Simulation summary

SiO2 (silicon dioxide) (space group No. 9) (+1% axial strain in the [010] direction) was studied in DFT (PBE), where its effective mass of electrons equals 0.56 m₀. As measured, SiO2 (amorphous) has an electron mass of 0.5 m_e (film, tunnelling effective mass, thermally grown thin oxide, Fowler-Nordheim tunnelling). cubic cadmium titanium oxide was studied in DFT (PBEsol), where its density equals 6.106 g/cm3, its ⟨d_NN⟩ equals 2.079 Å, its a-axis length equals 3.840 Å and its minimum nearest-neighbour distance for Cd equals 2.716 Å. In the lab, CdTiO3 (Pm-3m) shows a = 3.75 Å (diffraction). In the lab, CdTiO3 (orthorhombic, Pnma) shows a density of 6.5 g/cm³ (298 K). Within HSE06 hybrid DFT, SiGe3 (space group P-4m2) is found to have a theoretical band gap of 0.77 eV. ordered In0.5Ga0.5P (space group No. 115) was studied in r2SCAN meta-GGA, where its density equals 4.472 g/cm3, its ⟨d_NN⟩ equals 2.441 Å, its a-axis length equals 4.004 Å, its c-axis length equals 11.42 Å and its average distance from the Ga site to its 4 nearest neighbors equals 2.393 Å. Within SevenNet-l3i5 (machine-learned potential), Mg3Zn3S4Se2 (space group No. 8) is found to have an average volume per atom of 19.8 A^3/atom. Within PBE0, ordered InAs0.25P0.75 (space group No. 8) (Cm ordering, 46% unlike pairs) is found to have a theoretical band gap of 1.70 eV. Within MEAM (force field), hcp aluminium (space group No. 194) is found to have an elastic tensor component C44 of 26.80 GPa, a Poisson's ratio (Voigt–Reuss–Hill average) of 0.319, a longitudinal wave velocity of the polycrystalline aggregate of 6.706 km/s, a speed of sound (shear waves, polycrystal) of 3.458 km/s and a Θ_D (elastic) of 451.4 K. In the lab, Al (Fm-3m) shows a Poisson's ratio of 0.34 and a transverse speed of sound of 3000 m/s, or 3 km/s (approximate, rounded value). In the lab, Al (fcc, Fm-3m) shows a Debye temperature of 398 K. In the lab, Al (phase not stated) shows a longitudinal speed of sound of 6.42 km/s (bulk (plate) velocity). Al2CTe (space group No. 160) (sheared by +3% between the [1-100] and [0001] axes) was studied in PET-OMat-S (machine-learned potential), where its strain energy per atom equals 0.988 meV/atom and its tangential stress equals 0.571 GPa. In2AlBi3 (space group No. 156) was studied in r2SCAN meta-GGA, where its elastic tensor component C33 equals 73.12 GPa, its elastic tensor component C44 equals 16.98 GPa, its Poisson's ratio (Voigt–Reuss–Hill average) equals 0.286, its longitudinal wave velocity of the polycrystalline aggregate equals 3.081 km/s, its speed of sound (shear waves, polycrystal) equals 1.686 km/s and its Θ_D (elastic) equals 168.9 K. Within DFT (PBE), YGaO3 (space group P3m1) (remark: without LO-TO splitting) is found to have a top zone-centre optical mode of 666 1/cm. Within DFT (PBE), Ce2CoAgIn (space group No. 26) is found to have a net magnetization of 0.04 μB per atom. Within MS2, NbMoRu2 (space group No. 123) (+1.5% (100) biaxial strain) is found to have an average volume per atom of 15.4 A^3/atom. Within DFT-LDA, zinc-blende SiGe (space group F-43m) is found to have an average volume per atom of 20.6 A^3/atom. Within HSE06@PBE, a 2D sheet of ordered MoSe0.5S1.5 (uniaxial ε = +1.6% along the shortest lattice translation) is found to have an IP of 5.85 eV. ordered Sn0.375Si0.625 (space group No. 215) was studied in DFT (PBEsol), where its lowest optical phonon frequency at Γ (imaginary shown as negative) equals 64.65 1/cm. As2SbTe3 (space group P3m1) was studied in PBE+D3(BJ), where its average volume per atom equals 27.4 A^3/atom. ZnCr2O4 (zinc chromite) (space group No. 141) (+2.25% (001) biaxial strain) was studied in HSE06 hybrid DFT, where its net magnetization equals 0.00 μB per atom. A 2D sheet of HfNbS4 was studied in DFT (PBEsol), where its work function φ equals 5.39 eV. rutile vanadium(IV) oxide (space group No. 136) (-1% axial strain in the [001] direction) was studied in DFT (PBEsol), where its average volume per atom equals 9.6 A^3/atom. In experiments on unstrained VO2 (P42/mnm), the volume is 9.77 Å³/atom (diffraction). Within DFT (PBE), SmY2CrCo (space group Pnnm) is found to have a ΔE_f of 0.09 eV per atom. trigonal tellurium (space group No. 152) was studied in PET-OMat-S (machine-learned potential), where its B_0 equals 24 GPa. Experimentally, it has a bulk modulus of 23 GPa (298 K). ordered Si2.5Ge0.5Sb4 (space group No. 6) was studied in DFT-LDA (remark: doubtful: it includes the strain energy of another functional's geometry), where its ΔE_f equals 0.43 eV per atom. Mg2SnSiN4 (space group No. 121) was studied in HSE06@PBE, where its theoretical band gap equals 2.64 eV. CaCN2 (calcium carbodiimide) (space group No. 166) was studied in DFT (PBE), where its average volume per atom equals 14.9 A^3/atom. As measured, it has a volume of 14.54 Å³/atom (diffraction). Within DFT (PBE), Ni15Al4Sn (space group No. 123) is found to have an average volume per atom of 11.6 A^3/atom. NaLaZr2O6 (space group No. 225) was studied in HSE06@PBE (remark: doubtful), where its theoretical E_g^dir equals 4.710 eV. Within PET-MAD-S 1.6 (machine-learned potential), HfZr2TiO8 (space group Pm) (+1.2% biaxial strain in the (001) plane) is found to have an average volume per atom of 11.5 A^3/atom. ordered Cd0.5Zn0.5Te (space group No. 156) (-2% axial strain in the [11-20] direction) was studied in rev-vdW-DF2, where its effective mass of electrons equals 0.05 m₀. ordered MgS0.6Se0.4 (space group No. 160) was studied in DFT-LDA, where its effective mass of electrons equals 0.22 m₀. Within Stillinger-Weber (force field), CdHgSTe (space group No. 156) (+1% (0001) biaxial strain) (remark: without LO-TO splitting) is found to have a top zone-centre optical mode of 323 1/cm. NaCuBr2 (space group No. 166) was studied in DFT-LDA, where its average volume per atom equals 20.6 A^3/atom. Within DFT (PBEsol), GaAlO3 (space group R3c) (+1.2% biaxial strain in the (0001) plane) is found to have a theoretical band gap of 3.68 eV. In the lab, GaAlO3 (alloy, R-3c) shows a band gap of 6.45 eV (film, XPS energy-loss onset).